Cr2CoGa in Fm-3m, cubic, under 4.5 GPa; DFT-PBE; atomic volume 12.6 Å³ per atom
monoclinic AlGaO3 in C2/m, monoclinic; DFT-PBE; atomic volume 10.4 Å³ per atom
TiGeSi in C2/c, monoclinic; PET-OMAD-S (machine-learned potential); atomic volume 14.6 Å³ per atom
GeSi5N8 in I-4, tetragonal, under 4 GPa; MACE-MPA-0 (machine-learned potential); atomic volume 9.9 Å³ per atom
LaIr3Pb2 in P6/mmm, hexagonal; PET-MAD-S 1.6 (machine-learned potential); atomic volume 21.1 Å³ per atom
Na3CoO3 in I-43m, cubic, -0.75% [001] uniaxial strain; SevenNet-l3i5 (machine-learned potential); atomic volume 15.7 Å³ per atom [expt.: unstrained Na3CoO3 (P-1): volume = 13.78 Å³/atom (diffraction)]
TiFeTe4 in P2/m, monoclinic; rVV10; atomic volume 26.4 Å³ per atom
Cu2ZnSnS4 in I-42m, tetragonal; DFT (LDA); atomic volume 18.9 Å³ per atom [expt.: Cu2ZnSnS4 (I-4): volume = 20.02 Å³/atom (293 K, diffraction)]
α-CaF2; PET-OMat-S (machine-learned potential); atomic volume 14.0 Å³ per atom [expt.: volume = 13.59 Å³/atom (diffraction)]
TaW6Mo in P2/m, -2% biaxial strain in the (001) plane; PET-OMAD-S (machine-learned potential); atomic volume 15.6 Å³ per atom
GeBi2Te4 in I-4m2, tetragonal; DFT-PBE; atomic volume 34.4 Å³ per atom [expt.: GeBi2Te4 (R-3m): volume = 29.61 Å³/atom (diffraction)]
TiW6 in Fmmm, orthorhombic; PET-OMAD-S (machine-learned potential); atomic volume 15.7 Å³ per atom
Sc5Al2P7 in C2/m, -1% biaxial strain in the (010) plane; DFT-PBEsol; atomic volume 17.3 Å³ per atom
In2PSb in P3m1, trigonal; DFT (LDA); atomic volume 28.9 Å³ per atom
InGa3Al2N6 in Cm, +1% uniaxial strain along [010]; DFT-PBE; atomic volume 12.1 Å³ per atom
TiSiC2 in P3m1; SevenNet-0 (machine-learned potential); atomic volume 11.7 Å³ per atom
SnSiGe2 in P63mc, +1.6% biaxial strain in the (0001) plane; DFT (r2SCAN); atomic volume 25.8 Å³ per atom
PbGe7 in Pmm2, orthorhombic; DFT (LDA); atomic volume 24.1 Å³ per atom
Ag2PbAsI in P3m1, trigonal, +1.5% equibiaxial strain in (0001); DFT-PBE; atomic volume 29.3 Å³ per atom
GeSiN2O in Cm; DFT (LDA); atomic volume 12.6 Å³ per atom
Ta in Im-3m; DFT-PBE; atomic volume 18.3 Å³ per atom [expt.: volume = 18.01 Å³/atom (diffraction)]
GeSi3 in P3m1, +1% biaxial strain in the (10-10) plane; PET-OMat-S (machine-learned potential); atomic volume 21.5 Å³ per atom
SnMoSe4 in P2/m; DFT (LDA); atomic volume 22.6 Å³ per atom
MnMoGe2 in P2_1, monoclinic, -2% equibiaxial strain in (001); DFT-PBE; atomic volume 14.5 Å³ per atom